Relaxed structures from a DFT study of Bi on Mg's site in MgAl2O4 (Fd-3m)

They can include metastable forms and reference structures, such as a clean host or a free molecule. Learned potentials proposed many of the starting structures, and made any amorphous part.

A periodic cell (Al52BiMg25O104, charge -1), relaxed in r2SCAN:
182
Lattice="12.1271 4.0424 0 4.0424 0 12.1271 0 -12.1271 4.0424" pbc="T T T"
Mg 9.059 0.99 0.992
O 1.906 -2.249 1.905
O 9.961 -2.107 1.886
O 4.26 0.112 1.901
O 12.208 0.06 1.902
Al 2.017 -4.082 2.015
Al 8.069 -2.021 2.014
Al 6.091 0.002 2.02
O 3.937 -4.175 2.122
O 6.175 -1.913 2.124
O 7.968 -0.116 2.137
Al 12.083 1.934 2.066
O 10.133 2.048 2.171
Mg 2.936 -0.92 2.938
Mg 7.072 -5.04 3.019
Mg 11.082 -1.032 3.038
O 11.851 -5.787 3.768
O 6.167 -8.196 3.917
O 3.937 -5.949 3.927
O 2.128 -4.171 3.928
O 10.137 -4.076 3.894
O 7.949 -1.911 3.932
O 6.174 -0.109 3.939
Al 8.076 -8.082 4.026
Al 2.024 -6.065 4.036
Al 10.082 -6.036 4.01
Al 4.029 -4.027 4.025
Al 12.099 -4.02 4.012
Al 6.032 -2.011 4.026
O 11.983 2.063 3.997
O 8.169 -6.173 4.141
O 5.938 -3.924 4.137
O 4.115 -2.107 4.122
Al 8.069 -0.016 4.059
Al 10.07 1.991 4.068
O 4.154 -10.23 4.162
O 9.959 -7.983 4.156
O 1.921 -7.945 4.161
O 12.238 -2.116 4.15
O 9.971 0.081 4.176
O 8.163 1.888 4.183
O 1.906 0.109 4.268
Mg 5.076 -7.051 5.033
Mg 9.071 -3.006 5.059
Mg 5.068 0.989 5.084
Mg 13.16 0.985 5.068
Bi 1.272 -11.384 5.317
O 5.997 -10.196 5.943
O 8.148 -7.976 5.95
O 4.143 -3.923 5.94
O 5.936 -2.129 5.939
O 9.959 -6.185 5.951
O 1.92 -6.135 5.958
Al 8.074 -6.054 6.048
Al 6.055 -4.036 6.049
O 12.25 -3.903 5.957
Al 4.024 -2.012 6.043
O 8.182 0.092 5.973
O 9.973 1.885 5.982
Al 4.122 -10.067 6.105
Al 10.009 -8.118 6.09
Al 2.052 -7.997 6.094
Al 12.126 -2.018 6.059
Al 10.099 -0.013 6.073
Al 8.071 2.01 6.08
O 4.013 -8.121 6.215
O 6.172 -5.939 6.165
O 7.965 -4.148 6.157
O 2.122 -1.92 6.192
O 10.22 -1.914 6.171
O 3.928 -0.111 6.192
O 12.018 -0.114 6.178
O 2.292 -9.768 6.335
O 11.778 -8.362 6.337
Mg 11.148 -5.089 7.025
Mg 7.073 -9.093 7.106
Mg 3.046 -5.04 7.083
Mg 7.073 -1.042 7.071
O 3.998 -9.968 8.039
O 7.971 -5.953 7.962
O 6.178 -4.15 7.955
O 3.929 -1.918 7.966
O 12.026 -1.908 7.973
O 10.228 -0.121 7.971
O 10.133 -8.241 8.052
O 2.174 -8.123 8.055
Al 4.066 -8.054 8.111
Al 6.071 -6.05 8.084
Al 8.1 -4.055 8.058
Al 10.123 -2.044 8.068
Al 4.037 -0.003 8.085
Al 12.131 -0.002 8.08
Al 14.152 2.02 8.092
Al 2.065 -10.07 8.168
Al 12.085 -8.134 8.166
O 5.975 -7.953 8.219
O 12.251 -6.194 8.195
O 4.172 -6.14 8.213
O 10.019 -3.961 8.162
O 8.221 -2.16 8.158
O 5.958 0.104 8.157
O 14.042 0.115 8.198
O 12.236 1.91 8.196
Mg 9.063 -7.063 9.114
Mg 5.04 -3.055 9.065
Mg 13.125 -3.011 9.119
Mg 9.117 1.017 9.065
O 12.21 -7.973 10.043
O 4.17 -7.948 10.021
O 5.965 -6.157 10.002
O 14.029 -6.153 10.045
O 8.219 -3.963 9.961
O 10.021 -2.163 9.964
Al 6.095 -0.033 10.016
O 4.163 0.099 9.967
O 12.239 0.116 9.988
O 14.044 1.925 10.002
Al 6.069 -8.072 10.119
Al 14.142 -8.086 10.143
Al 12.119 -6.064 10.111
Al 4.045 -6.046 10.11
Al 10.113 -4.062 10.08
Al 8.111 -2.052 10.068
O 6.216 -1.994 10.137
O 8.056 -0.157 10.138
Al 14.148 0.014 10.105
Al 12.13 2.026 10.101
O 6.171 -9.989 10.229
O 7.969 -8.195 10.233
O 10.211 -5.962 10.21
O 12.01 -4.16 10.206
O 3.925 -4.139 10.214
O 14.253 -1.889 10.213
O 10.214 2.132 10.205
Mg 3.037 -9.066 11.136
Mg 11.093 -9.114 11.127
Mg 7.101 -5.054 11.102
Mg 11.113 -1.02 11.079
Mg 15.179 3.064 11.138
O 6.339 -0.278 11.785
O 7.97 -9.994 12.022
O 6.174 -8.186 12.022
O 14.252 -8.202 12.028
O 11.997 -5.951 12.01
O 3.917 -5.939 12.003
O 10.208 -4.162 12.001
O 8.041 -1.982 11.98
O 14.248 -0.098 12.006
O 12.012 2.135 12.001
Al 6.057 -10.097 12.128
Al 8.077 -8.089 12.138
Al 10.101 -6.066 12.124
Al 4.029 -4.043 12.12
Al 12.112 -4.036 12.115
Al 6.108 -2.107 12.085
Al 14.13 -2.008 12.116
Al 8.168 -0.048 12.084
O 4.151 -10.215 12.224
O 9.987 -7.98 12.24
O 8.195 -6.18 12.238
O 5.944 -3.98 12.212
O 14.01 -3.905 12.209
O 12.217 -2.12 12.216
O 10.041 0.118 12.209
O 4.164 -2.132 12.252
Mg 13.108 -7.081 13.113
Mg 5.054 -7.044 13.109
Mg 9.115 -3.057 13.153
O 5.959 -10.228 14.01
O 8.185 -7.985 14.048
O 9.996 -6.179 14.037
O 12.204 -3.915 14.01
Al 4.014 -10.08 14.129
Al 10.096 -8.09 14.144
Al 14.126 -4.025 14.126
O 12.005 -8.197 14.245
O 3.896 -8.119 14.179
Al 8.088 -6.074 14.153
O 14.182 -5.922 14.181
O 6.179 -5.965 14.251
Mg 7.039 -9.118 15.18
Al 10.11 -10.101 16.157

A periodic cell (Al52BiMg25O104, atomic moments summing to 0.8 μB), relaxed in r2SCAN with forces of up to 0.14 eV/Å left:
182
Lattice="12.1271 4.0424 0 4.0424 0 12.1271 0 -12.1271 4.0424" pbc="T T T"
Mg 9.061 0.993 0.999
O 1.899 -2.17 1.9
O 9.975 -2.114 1.899
O 4.191 0.124 1.897
O 12.223 0.081 1.907
Al 2.023 -4.055 2.019
Al 8.073 -2.017 2.016
Al 6.073 0.001 2.023
O 3.933 -4.154 2.124
O 6.167 -1.907 2.126
O 7.963 -0.113 2.137
Al 12.078 1.942 2.06
O 10.149 2.068 2.165
Mg 7.075 -5.04 3.024
Mg 2.998 -0.975 2.997
Mg 11.092 -1.02 3.039
O 11.906 -5.837 3.821
O 6.169 -8.191 3.922
O 3.935 -5.944 3.927
O 2.129 -4.153 3.925
O 10.172 -4.105 3.911
O 7.956 -1.909 3.931
O 6.165 -0.107 3.934
Al 8.078 -8.082 4.029
Al 2.026 -6.057 4.033
Al 10.079 -6.042 4.021
Al 4.037 -4.031 4.033
Al 12.11 -4.012 4.021
Al 6.047 -2.014 4.033
O 11.987 2.08 3.985
O 8.181 -6.172 4.147
O 5.945 -3.925 4.143
O 4.133 -2.116 4.137
Al 8.07 -0.009 4.054
Al 10.073 1.996 4.069
O 4.146 -10.222 4.16
O 1.922 -7.956 4.164
O 9.98 -7.979 4.162
O 12.241 -2.117 4.151
O 1.902 0.121 4.195
O 9.976 0.091 4.17
O 8.168 1.895 4.177
Mg 5.076 -7.045 5.037
Mg 9.08 -3.012 5.053
Mg 5.07 1.004 5.081
Mg 13.15 0.991 5.069
Bi 1.187 -11.299 5.231
O 5.984 -10.202 5.947
O 4.148 -3.924 5.945
O 5.943 -2.128 5.943
O 8.156 -7.974 5.951
O 9.981 -6.186 5.954
O 1.919 -6.133 5.954
O 12.256 -3.915 5.956
O 8.183 0.1 5.967
O 9.978 1.895 5.977
Al 4.124 -10.056 6.1
Al 10.011 -8.118 6.096
Al 2.059 -7.989 6.097
Al 8.078 -6.052 6.056
Al 6.062 -4.035 6.055
Al 4.033 -2.015 6.052
Al 12.125 -2.013 6.062
Al 10.099 -0.008 6.072
O 3.999 -8.128 6.208
O 6.177 -5.938 6.17
O 7.974 -4.147 6.161
O 2.125 -1.91 6.178
O 10.221 -1.914 6.17
O 3.927 -0.108 6.178
O 12.016 -0.112 6.177
O 2.274 -9.795 6.313
O 11.817 -8.334 6.315
Mg 7.072 -9.091 7.103
Mg 11.128 -5.06 7.053
Mg 3.047 -5.037 7.085
Mg 7.078 -1.035 7.069
O 3.987 -9.965 8.026
O 10.149 -8.227 8.038
O 2.168 -8.13 8.039
O 7.977 -5.95 7.965
O 6.182 -4.147 7.96
O 3.929 -1.911 7.967
O 12.026 -1.908 7.971
O 10.225 -0.118 7.971
Al 4.069 -8.049 8.112
Al 6.073 -6.048 8.088
Al 8.098 -4.048 8.067
Al 10.12 -2.033 8.072
Al 4.035 0 8.081
Al 12.13 0.001 8.081
Al 14.147 2.025 8.086
Al 2.061 -10.058 8.166
Al 12.08 -8.122 8.165
O 5.973 -7.952 8.217
O 12.25 -6.185 8.188
O 4.171 -6.141 8.213
O 10.012 -3.945 8.177
O 8.217 -2.15 8.169
O 5.956 0.109 8.159
O 14.041 0.118 8.195
O 12.235 1.913 8.193
Mg 9.068 -7.06 9.117
Mg 5.043 -3.05 9.066
Mg 13.13 -3.004 9.118
Mg 9.119 1.02 9.068
O 12.226 -7.97 10.026
O 4.167 -7.949 10.019
O 5.964 -6.155 10.005
O 14.037 -6.161 10.029
O 8.215 -3.952 9.973
O 10.018 -2.15 9.974
Al 6.098 -0.033 10.014
O 4.165 0.104 9.982
O 12.238 0.117 9.99
O 14.038 1.922 9.995
Al 8.074 -10.11 10.122
Al 6.07 -8.068 10.121
Al 14.148 -8.085 10.121
Al 12.122 -6.056 10.113
Al 4.047 -6.044 10.114
Al 10.115 -4.052 10.091
Al 8.112 -2.046 10.073
Al 14.147 0.013 10.105
Al 12.127 2.027 10.1
O 6.172 -9.984 10.23
O 7.971 -8.191 10.233
O 10.219 -5.957 10.211
O 12.019 -4.154 10.209
O 3.929 -4.134 10.218
O 6.208 -1.974 10.151
O 14.258 -1.889 10.219
O 8.04 -0.143 10.152
O 10.214 2.137 10.209
Mg 3.038 -9.069 11.131
Mg 11.1 -9.104 11.124
Mg 7.095 -5.05 11.109
Mg 11.118 -1.015 11.092
Mg 15.16 3.044 11.117
O 6.315 -0.249 11.819
O 7.971 -9.991 12.025
O 6.174 -8.185 12.028
O 14.255 -8.195 12.02
O 3.923 -5.938 12.013
O 12.01 -5.948 12.013
O 10.218 -4.157 12.006
O 8.027 -1.962 11.986
O 14.251 -0.095 12.013
O 12.014 2.137 12.007
Al 6.063 -10.093 12.128
Al 8.082 -8.081 12.135
Al 10.108 -6.061 12.125
Al 4.03 -4.042 12.121
Al 12.121 -4.035 12.12
Al 6.101 -2.099 12.08
Al 14.138 -2.007 12.123
Al 8.165 -0.036 12.079
O 4.153 -10.214 12.229
O 9.993 -7.972 12.239
O 8.2 -6.17 12.238
O 5.948 -3.958 12.226
O 14.024 -3.911 12.223
O 4.161 -2.121 12.249
O 12.225 -2.12 12.226
O 10.026 0.119 12.222
Mg 13.121 -7.075 13.121
Mg 5.054 -7.048 13.122
Mg 9.116 -3.051 13.143
O 5.959 -10.228 14.027
O 8.193 -7.971 14.042
O 9.998 -6.169 14.037
O 12.219 -3.918 14.022
Al 4.023 -10.084 14.122
Al 10.103 -8.08 14.144
Al 8.089 -6.061 14.148
Al 14.134 -4.026 14.134
O 3.913 -8.147 14.213
O 14.215 -5.933 14.214
O 12.013 -8.192 14.251
O 6.178 -5.952 14.254
Mg 7.064 -9.093 15.158
Al 10.112 -10.095 16.157

A periodic cell (Al52BiMg25O104, charge +2, atomic moments summing to 0.9 μB), relaxed in r2SCAN:
182
Lattice="12.1271 4.0424 0 4.0424 0 12.1271 0 -12.1271 4.0424" pbc="T T T"
Mg 9.083 1.001 1.004
O 1.9 -2.112 1.899
O 9.992 -2.129 1.909
O 4.134 0.123 1.898
O 12.239 0.086 1.907
Al 2.03 -4.057 2.026
Al 8.08 -2.02 2.02
Al 6.081 -0.009 2.029
Al 12.106 1.93 2.04
O 3.928 -4.149 2.13
O 6.166 -1.907 2.128
O 7.977 -0.111 2.134
O 10.204 2.122 2.135
Mg 7.058 -5.042 3.022
Mg 11.097 -1.009 3.031
Mg 3.053 -1.03 3.051
O 6.164 -8.199 3.93
O 3.928 -5.953 3.932
O 11.94 -5.876 3.854
O 2.131 -4.143 3.926
O 10.205 -4.14 3.925
O 7.97 -1.909 3.93
O 6.167 -0.107 3.928
O 12.011 2.122 3.941
Al 8.067 -8.089 4.031
Al 2.03 -6.045 4.035
Al 10.012 -6.041 4.021
Al 4.048 -4.042 4.046
Al 12.107 -3.949 4.022
Al 6.065 -2.023 4.044
Al 8.081 -0.002 4.045
O 1.899 0.121 4.134
Al 10.09 2.008 4.057
O 4.134 -10.226 4.162
O 1.901 -7.99 4.163
O 10.013 -7.962 4.161
O 8.167 -6.173 4.152
O 5.952 -3.932 4.153
O 4.158 -2.136 4.158
O 12.24 -2.105 4.154
O 9.993 0.111 4.155
O 8.192 1.911 4.154
Mg 5.062 -7.059 5.047
Bi 1.009 -11.114 5.052
Mg 9.081 -3.019 5.055
Mg 5.063 1.007 5.063
Mg 13.142 1.002 5.065
O 5.977 -10.217 5.949
O 8.169 -7.97 5.948
O 10.012 -6.182 5.941
O 12.247 -3.948 5.942
O 1.909 -6.146 5.951
O 4.151 -3.931 5.954
O 5.954 -2.131 5.953
O 8.194 0.113 5.951
O 9.993 1.913 5.957
Al 4.134 -10.084 6.082
Al 10.013 -8.102 6.081
Al 2.04 -7.99 6.083
Al 8.064 -6.051 6.072
Al 6.062 -4.039 6.064
Al 4.046 -2.026 6.064
Al 12.117 -2 6.073
Al 2.026 -0.009 6.079
Al 10.103 0.001 6.067
O 2.207 -9.918 6.249
O 11.94 -8.27 6.249
O 3.942 -8.182 6.178
O 6.17 -5.949 6.176
O 7.979 -4.154 6.171
O 2.13 -1.906 6.171
O 10.217 -1.915 6.17
O 3.926 -0.11 6.166
O 12.013 -0.106 6.176
Mg 7.073 -9.093 7.092
Mg 3.039 -5.037 7.083
Mg 11.094 -5.03 7.095
Mg 7.083 -1.017 7.058
O 3.942 -9.989 7.984
O 2.136 -8.183 7.984
O 10.203 -8.2 7.983
O 7.979 -5.954 7.971
O 6.176 -4.152 7.972
O 3.932 -1.906 7.975
O 12.017 -1.914 7.97
O 10.216 -0.112 7.972
Al 4.056 -8.067 8.098
Al 6.064 -6.057 8.086
Al 8.08 -4.039 8.084
Al 10.104 -2.017 8.084
Al 4.036 -0.009 8.067
Al 12.125 0.003 8.085
Al 14.143 2.017 8.083
Al 2.039 -10.085 8.176
Al 12.105 -8.104 8.177
O 5.954 -7.969 8.196
O 4.152 -6.167 8.195
O 12.246 -6.184 8.177
O 9.987 -3.923 8.201
O 8.193 -2.128 8.192
O 5.951 0.114 8.167
O 14.036 0.112 8.192
O 12.235 1.913 8.194
Mg 9.083 -7.069 9.107
Mg 5.049 -3.04 9.081
Mg 13.133 -3.017 9.105
Mg 9.107 1.015 9.083
O 4.152 -7.97 9.996
O 12.237 -7.973 10.021
O 5.951 -6.173 9.994
O 14.034 -6.176 10.02
O 8.192 -3.933 9.995
O 9.997 -2.129 9.996
Al 6.084 -0.018 10.011
O 4.163 0.122 10.011
O 12.236 0.111 9.993
O 14.031 1.907 9.989
Al 8.083 -10.104 10.108
Al 6.065 -8.079 10.107
Al 4.04 -6.058 10.105
Al 12.115 -6.053 10.124
Al 10.104 -4.04 10.107
Al 8.098 -2.034 10.09
Al 14.144 0 10.101
Al 12.125 2.019 10.098
O 6.175 -9.99 10.212
O 7.973 -8.194 10.219
O 10.218 -5.953 10.21
O 12.019 -4.154 10.209
O 3.933 -4.144 10.217
O 6.178 -1.919 10.204
O 14.258 -1.905 10.216
O 7.984 -0.113 10.205
O 10.213 2.132 10.217
Mg 3.03 -9.075 11.115
Mg 11.106 -9.102 11.13
Mg 7.081 -5.067 11.106
Mg 11.131 -1.018 11.107
Mg 15.138 3.012 11.095
O 6.249 -0.185 11.939
O 7.971 -9.996 12.022
O 6.17 -8.196 12.021
O 14.262 -8.194 12.024
O 3.927 -5.954 12.013
O 12.013 -5.949 12.018
O 10.215 -4.152 12.012
O 7.984 -1.919 12.011
O 14.26 -0.103 12.017
O 12.023 2.139 12.014
Al 6.073 -10.094 12.107
Al 8.087 -8.08 12.123
Al 10.103 -6.061 12.127
Al 4.032 -4.059 12.115
Al 12.121 -4.038 12.124
Al 6.083 -2.113 12.105
Al 14.144 -2.017 12.123
Al 8.177 -0.019 12.106
Al 10.121 2.029 12.116
O 4.154 -10.217 12.211
O 9.996 -7.971 12.236
O 8.195 -6.171 12.235
O 5.951 -3.957 12.238
O 14.034 -3.929 12.235
O 4.163 -2.113 12.247
O 12.237 -2.13 12.238
O 10.022 0.114 12.237
Mg 5.057 -7.061 13.125
Mg 13.123 -7.077 13.127
Mg 9.105 -3.043 13.139
O 8.199 -7.967 14.03
O 9.995 -6.171 14.037
O 12.231 -3.929 14.036
O 5.941 -10.226 14.054
Al 4.021 -10.085 14.055
Al 10.105 -8.079 14.141
Al 8.09 -6.061 14.143
Al 14.131 -4.026 14.132
O 3.926 -8.183 14.247
O 14.247 -5.946 14.246
O 12.017 -8.192 14.261
O 6.174 -5.959 14.263
Mg 7.094 -9.073 15.136

A periodic cell (Al24BiMg11O48, charge +3), relaxed in HSE06 with forces of up to 0.11 eV/Å left:
84
Lattice="-8.0847 -4.0424 4.0424 -4.0424 4.0424 8.0847 -4.0424 8.0847 -4.0424" pbc="T T T"
Al -4.045 5.947 -2.016
O -5.93 6.186 -1.923
O -9.985 3.915 -0.119
O -4.133 6.194 -0.137
O -5.933 7.98 -0.133
Al -2.13 2.022 -0.009
Al -7.975 4.037 -0.009
Al -6.042 6.07 -0.013
O -3.958 1.898 0.118
O -6.139 4.166 0.104
O -7.984 5.949 0.111
Mg -7.073 1.009 1.012
Bi -11.116 5.061 1.006
Mg -7.073 9.095 1.003
O -3.955 0.117 1.9
O -10.222 1.912 1.901
O -2.105 1.893 1.893
O -7.988 4.173 1.89
O -6.135 5.955 1.89
Al -2.124 -0.008 2.022
Al -4.059 2.026 2.025
Al -6.038 4.036 2.022
Al -7.97 6.072 2.022
O -8.19 -0.131 2.144
O -5.963 2.136 2.132
O -12.242 3.915 2.138
O -4.141 3.921 2.118
O -9.977 6.188 2.145
O -8.208 7.958 2.123
Mg -5.048 -0.992 3.009
Mg -9.079 3.031 3.044
Mg -5.036 7.058 3.029
O -8.212 -1.896 3.911
O -9.979 -0.131 3.932
O -4.152 2.128 3.929
O -5.944 3.945 3.922
O -8.214 6.158 3.909
O -9.999 7.958 3.915
Al -8.091 0.11 4.031
Al -6.056 2.044 4.029
Al -4.046 4.033 4.018
Al -8.088 8.06 4.034
Al -12.132 4.037 4.148
O -10.232 4.173 4.135
O -12.012 5.949 4.138
O -6.187 0.089 4.163
O -7.966 1.941 4.157
Al -10.101 6.072 4.153
O -6.176 8.147 4.155
O -7.962 9.995 4.16
Mg -11.111 1.009 5.05
Mg -11.119 9.095 5.049
Mg -7.072 5.045 5.05
O -7.96 0.089 5.935
O -6.182 1.939 5.94
O -7.967 8.147 5.946
O -12.018 4.166 5.984
O -3.917 4.16 5.971
O -10.233 5.955 5.988
Al -6.057 0.11 6.066
Al -8.093 2.044 6.067
Al -10.1 4.036 6.085
Al -12.135 6.07 6.081
Al -6.054 8.058 6.068
O -9.99 2.136 6.159
O -8.201 3.946 6.178
O -14.045 6.186 6.193
O -5.931 6.155 6.191
O -12.255 7.98 6.19
Mg -9.113 -0.992 7.074
Mg -5.066 3.021 7.057
Mg -9.093 7.058 7.086
O -8.194 2.128 7.97
O -10.005 3.921 7.981
O -12.26 6.194 7.99
Al -10.098 2.026 8.063
Al -8.105 4.033 8.076
Al -14.138 5.947 8.078
O -10.222 0.117 8.168
O -12.005 1.898 8.164
O -6.151 4.161 8.206
Al -10.101 -0.008 9.998
O -10.23 1.893 10.017
Al -12.131 2.022 9.993

A periodic cell (Al24BiMg11O48, charge +2, net moment 1 μB), relaxed in HSE06:
84
Lattice="-8.0847 -4.0424 4.0424 -4.0424 4.0424 8.0847 -4.0424 8.0847 -4.0424" pbc="T T T"
Al -4.055 5.977 -2.008
O -5.957 6.168 -1.907
O -9.936 3.871 -0.174
O -4.152 6.171 -0.112
O -5.958 7.966 -0.109
Al -2.108 2.033 -0.018
Al -7.998 4.026 -0.017
Al -6.058 6.061 -0.002
O -3.952 1.903 0.113
O -6.151 4.154 0.111
O -7.99 5.943 0.117
Mg -7.063 1.009 1.005
Bi -11.114 5.057 1.008
Mg -7.076 9.097 1.004
O -3.951 0.115 1.902
O -10.224 1.926 1.898
O -2.114 1.898 1.897
O -7.987 4.164 1.897
O -6.149 5.948 1.904
Al -2.106 -0.015 2.032
Al -4.053 2.025 2.024
Al -6.05 4.033 2.025
Al -7.995 6.077 2.034
O -8.2 -0.106 2.123
O -5.959 2.132 2.133
O -4.148 3.921 2.125
O -8.188 7.98 2.136
O -12.297 3.871 2.186
O -9.93 6.235 2.192
Mg -5.047 -0.999 3.015
Mg -9.081 3.025 3.042
Mg -5.045 7.066 3.03
O -8.256 -1.852 3.867
O -9.999 -0.106 3.923
O -4.153 2.128 3.929
O -5.948 3.936 3.927
O -8.19 6.174 3.932
O -9.986 7.98 3.935
Al -8.098 0.086 4.025
Al -6.056 2.032 4.032
Al -4.047 4.035 4.026
Al -8.082 8.079 4.041
Al -12.139 4.026 4.125
O -10.225 4.164 4.135
O -12.006 5.943 4.132
Al -10.088 6.077 4.127
O -6.182 0.092 4.161
O -7.966 1.93 4.157
O -6.174 8.171 4.151
O -7.963 10.01 4.16
Mg -11.119 9.097 5.047
Mg -11.118 1.009 5.059
Mg -7.072 5.043 5.051
O -7.962 0.092 5.94
O -6.179 1.93 5.944
O -7.971 8.171 5.949
O -12.012 4.154 5.971
O -3.92 4.16 5.964
O -10.219 5.948 5.973
Al -6.048 0.086 6.075
Al -8.09 2.032 6.066
Al -10.098 4.033 6.073
Al -12.124 6.061 6.065
Al -6.062 8.079 6.061
O -9.989 2.132 6.163
O -8.196 3.936 6.175
O -14.029 6.168 6.165
O -5.954 6.174 6.169
O -12.232 7.966 6.165
Mg -9.107 -0.999 7.076
Mg -5.064 3.025 7.059
Mg -9.093 7.066 7.078
O -8.193 2.128 7.97
O -9.997 3.921 7.975
O -12.234 6.171 7.97
Al -10.099 2.025 8.069
Al -8.096 4.035 8.075
Al -14.13 5.977 8.067
O -10.221 0.115 8.172
O -12.009 1.903 8.17
O -6.158 4.16 8.202
Al -10.091 -0.015 10.016
O -10.226 1.898 10.008
Al -12.14 2.033 10.015

A periodic cell (Al24BiMg11O48, charge +1), relaxed in HSE06:
84
Lattice="-8.0847 -4.0424 4.0424 -4.0424 4.0424 8.0847 -4.0424 8.0847 -4.0424" pbc="T T T"
Al -4.065 6.007 -1.992
O -5.984 6.152 -1.885
O -9.886 3.837 -0.22
O -4.167 6.151 -0.078
O -5.982 7.956 -0.078
Al -2.083 2.052 -0.023
Al -8.012 4.016 -0.023
Al -6.069 6.057 0.014
O -3.943 1.913 0.114
O -6.157 4.146 0.123
O -7.991 5.94 0.128
Mg -7.047 1.013 1.003
Bi -11.107 5.052 1.015
Mg -7.076 9.106 1.008
O -3.944 0.119 1.908
O -10.223 1.942 1.9
O -2.117 1.907 1.905
O -7.982 4.16 1.908
O -6.158 5.946 1.923
Al -10.105 0.019 2.017
Al -4.043 2.03 2.027
Al -6.057 4.036 2.033
O -8.203 -0.074 2.106
Al -2.087 -0.021 2.051
O -5.95 2.133 2.14
O -4.149 3.927 2.138
Al -8.014 6.089 2.054
O -12.344 3.836 2.237
O -9.887 6.282 2.235
O -8.162 8.009 2.153
Mg -5.041 -1.003 3.028
Mg -9.08 3.025 3.042
Mg -5.048 7.079 3.034
O -8.287 -1.806 3.835
O -10.016 -0.074 3.92
O -4.149 2.135 3.934
O -5.946 3.933 3.936
Al -8.101 0.07 4.021
Al -6.052 2.027 4.041
Al -4.043 4.042 4.04
O -8.162 6.193 3.961
O -9.97 8.008 3.96
Al -12.146 4.015 4.111
O -10.215 4.16 4.14
O -11.994 5.94 4.131
Al -10.069 6.089 4.109
Al -8.072 8.101 4.05
O -6.174 0.102 4.164
O -7.961 1.927 4.161
O -6.166 8.197 4.153
O -7.957 10.026 4.165
Mg -11.115 9.106 5.047
Mg -11.12 1.013 5.076
Mg -7.067 5.046 5.055
O -7.958 0.101 5.949
O -6.17 1.928 5.952
O -12 4.146 5.966
O -3.917 4.165 5.963
O -10.2 5.946 5.965
O -7.969 8.197 5.956
Al -6.031 0.07 6.091
Al -8.081 2.027 6.07
Al -10.09 4.036 6.065
Al -12.109 6.057 6.054
O -14.007 6.152 6.139
O -12.201 7.956 6.141
O -9.982 2.133 6.172
O -8.186 3.933 6.177
O -5.971 6.196 6.152
Mg -9.094 -1.003 7.081
Mg -5.054 3.035 7.068
Mg -9.089 7.079 7.074
O -8.189 2.135 7.973
O -9.984 3.927 7.973
O -12.201 6.151 7.956
Al -10.095 2.03 8.079
Al -8.083 4.042 8.079
Al -14.114 6.007 8.058
O -10.214 0.119 8.178
O -12.008 1.913 8.179
O -6.16 4.165 8.205
Al -10.072 -0.021 10.036
O -10.217 1.907 10.005
Al -12.145 2.052 10.04

A periodic cell (Al24BiMg11O48, net moment 1 μB), relaxed in HSE06:
84
Lattice="-8.0847 -4.0424 4.0424 -4.0424 4.0424 8.0847 -4.0424 8.0847 -4.0424" pbc="T T T"
Al -4.08 5.999 -1.983
O -6.012 6.129 -1.872
O -9.855 3.804 -0.308
O -4.176 6.137 -0.065
O -6.011 7.942 -0.057
Al -2.033 2.042 -0.009
Al -8.01 4.005 -0.039
Al -6.08 6.055 0.016
O -3.934 1.913 0.117
O -6.154 4.147 0.114
O -8.003 5.932 0.134
Mg -7.046 1.014 1.01
Mg -7.088 9.118 0.995
Bi -10.933 4.857 1.189
O -3.969 0.111 1.919
O -10.226 1.893 1.896
O -2.144 1.902 1.922
O -7.938 4.159 1.906
O -6.158 5.954 1.922
Al -10.102 0.004 2.021
Al -4.045 2.032 2.024
Al -6.054 4.043 2.028
O -8.202 -0.07 2.092
Al -2.112 -0.027 2.057
O -5.946 2.142 2.131
O -4.152 3.937 2.135
Al -8.019 6.105 2.056
O -9.874 6.377 2.249
O -8.148 8.037 2.161
O -12.43 3.804 2.268
Mg -5.076 -1.017 3.05
Mg -9.124 3.062 2.999
Mg -5.045 7.075 3.041
O -8.288 -1.788 3.835
O -10.03 -0.07 3.921
O -4.158 2.146 3.926
O -5.946 3.943 3.931
Al -8.099 0.041 4.024
Al -6.068 2.042 4.033
Al -4.042 4.048 4.037
O -8.16 6.197 3.963
O -9.961 8.037 3.975
O -7.979 1.941 4.143
Al -12.161 4.005 4.113
O -11.989 5.932 4.12
Al -10.067 6.105 4.104
Al -8.072 8.111 4.05
O -6.17 8.19 4.145
O -6.167 0.143 4.162
O -10.217 4.159 4.184
O -7.952 10.034 4.17
Mg -11.127 9.118 5.034
Mg -11.112 1.014 5.077
Mg -7.069 5.045 5.054
O -3.909 4.153 5.937
O -7.96 0.143 5.955
O -6.169 1.963 5.954
O -12.008 4.147 5.968
O -10.2 5.954 5.964
Al -12.107 6.055 6.042
O -7.978 8.19 5.952
Al -6.033 0.104 6.089
Al -8.089 2.042 6.055
Al -10.094 4.043 6.068
O -13.994 6.129 6.111
O -5.978 6.189 6.145
O -12.18 7.942 6.112
O -9.992 2.142 6.176
O -8.192 3.943 6.177
Mg -9.073 -1.017 7.046
Mg -5.037 3.067 7.086
Mg -9.081 7.075 7.077
O -12.187 6.137 7.947
O -8.196 2.146 7.964
O -9.987 3.936 7.97
Al -14.106 5.999 8.043
Al -10.098 2.032 8.077
Al -8.086 4.048 8.081
O -10.204 0.111 8.154
O -12.005 1.913 8.188
O -6.185 4.153 8.214
Al -10.066 -0.027 10.011
O -10.201 1.902 9.979
Al -12.131 2.042 10.089
